We ran DFT (r2SCAN) on La6TiNbBi10 (P-31m, no. 162) (under biaxial strain of +1% in the (0001) plane) and found that its theoretical energy gap is 0.00 eV.
When Mg2RuGa (P63/mmc, no. 194) is calculated with WC, the theoretical energy gap is 0.00 eV.
We ran sX-LDA on As2S3 (P-1, no. 2) (+1.5% [010] uniaxial strain) and found that its theoretical energy gap is 2.42 eV. As measured, unstrained As2S3 (amorphous) has an optical gap of 2.41 eV (295 K, Tauc plot).
When Nb3TeI7 (P3m1, no. 156) (-0.8% [11-20] uniaxial strain) is calculated with HSE06+D3(BJ), the theoretical energy gap is 1.18 eV.
When L12 Pt3Ga (Pm-3m) (+6.75% shear strain between [110] and [001]) is calculated with DFT (r2SCAN), the theoretical energy gap is 0.00 eV.
We ran QSGW on Xe (Im-3m, no. 229) (0.5 GPa) and found that its theoretical energy gap is 10.08 eV. Measurements on Xe (solid, Fm-3m) at ambient pressure find a band gap of 9.28 eV (exciton absorption spectrum).
We ran SOGGA on TaRhAl5 (P4/mmm, no. 123) and found that its theoretical energy gap is 0.00 eV.
When MgPb3Sn2S6 (P3m1, no. 156) (-1.5% (0001) biaxial strain, out-of-plane dimension fixed) is calculated with PBE0 (remark: doubtful), the theoretical energy gap is 0.62 eV.
We ran DFT (r2SCAN) on Nb2V3Mo (R-3m, no. 166) (-3% (0001) biaxial strain, out-of-plane dimension fixed) and found that its theoretical energy gap is 0.00 eV.
When NaCaScF6 (P3, no. 143) is calculated with DD-r²SCANH, the theoretical energy gap is 11.84 eV.
When Ge4Sn4S2Te5Se (P2/m) (-1.5% biaxial strain in the (001) plane) is calculated with DFT (PBEsol), the theoretical energy gap is 0.00 eV.
We ran HSE06+D3(BJ) on NiSe2 (R-3m, no. 166) (at the lattice parameters of NiS2) (remark: doubtful: it relaxed to a cell whose proportions differ from the given one's by over 8%) and found that its theoretical energy gap is 0.00 eV.
We ran DFT (r2SCAN) on FeInSi2 (Cmcm, no. 63) and found that its theoretical energy gap is 0.00 eV.
We ran hybrid DFT (HSE06) on ordered Hf0.75Ti0.25O2 (R-3m, no. 166) (16 GPa) and found that its theoretical energy gap is 3.69 eV.
We ran WC on Ga2Al2NP3 (P3m1) and found that its theoretical energy gap is 0.16 eV.
We ran DFT (r2SCAN) on GeSi6C (R3m, no. 160) and found that its theoretical energy gap is 0.00 eV.
When MgLa3O (Pm-3m) (+2% uniaxial strain along [001], other dimensions held) is calculated with OFR2, the theoretical energy gap is 0.00 eV.
When Cd3Hg5O8 (P1) (at 2 GPa) is calculated with evGW0@PBEsol, the theoretical energy gap is 1.39 eV.
When CV2 (P-3m1, no. 164) is calculated with PBEsol+DMFT, the theoretical energy gap is 0.00 eV. In experiments on VC0.5 (alloy, orthorhombic, Pbcn), the band gap is 0 eV (a metal, no gap).
When MnC18N5H16O4 (P-1, no. 2) (under uniaxial strain of +4.5% in the [001] direction, other dimensions fixed) is calculated with rVV10, the theoretical energy gap is 0.55 eV.
We ran HSE06+D3(BJ) on TiSnTaS6 (P3m1, no. 156) (+1% [11-20] uniaxial strain) and found that its theoretical energy gap is 0.00 eV.
We ran HSE06+D3(BJ) on C6H4ClNO2 (P1, no. 1) (4 GPa) and found that its theoretical energy gap is 3.89 eV.
When tetragonal rutile SnO2 (under biaxial strain of -1.5% in the (100) plane) is calculated with DFT (r2SCAN), the theoretical energy gap is 1.96 eV. When unstrained SnO2 (P42/mnm) is measured, the band gap is 3.6 eV (300 K, optical).
We ran DFT (r2SCAN) on beta-Ga2Se3 and found that its theoretical energy gap is 1.60 eV. Experimentally, it has a band gap of 2.04 eV (β, 77 K, indirect, electroabsorption).
We ran DFT (r2SCAN) on ScPb2TaO6 (P4/mbm, no. 127) (-3% [100] uniaxial strain) and found that its theoretical energy gap is 2.17 eV.
When Nb2AuAl3 (R-3m, no. 166) is calculated with DFT (r2SCAN), the theoretical energy gap is 0.00 eV.
When Fe3AlInSi3 (P-1, no. 2) (under biaxial strain of +1% in the (001) plane) is calculated with DFT (PBEsol) (remark: doubtful: the gap is so narrow that the bands may be crossed or inverted), the theoretical energy gap is 0.11 eV.
We ran SCAN+rVV10 on TaWGe2Si2 (C2/m, no. 12) (2.5 GPa) and found that its theoretical energy gap is 0.00 eV.
When post-aragonite BaCO3 is calculated with TASK, the theoretical energy gap is 6.12 eV.
When V4WCr3N4 (Amm2, no. 38) is calculated with hybrid DFT (HSE06), the theoretical energy gap is 0.00 eV.
When ordered W0.75Mo0.25S2 (Imm2, no. 44) (-3% (010) biaxial strain, out-of-plane dimension fixed) is calculated with r²SCAN+D3(BJ), the theoretical energy gap is 1.12 eV. In the lab, W0.75Mo0.25S2 (alloy, P63/mmc) shows an optical gap of 1.9 eV (1 layer, reflectance contrast at room temperature).
When VS (Fm-3m, no. 225) is calculated with optPBE-vdW (remark: not the ground state), the theoretical energy gap is 0.00 eV.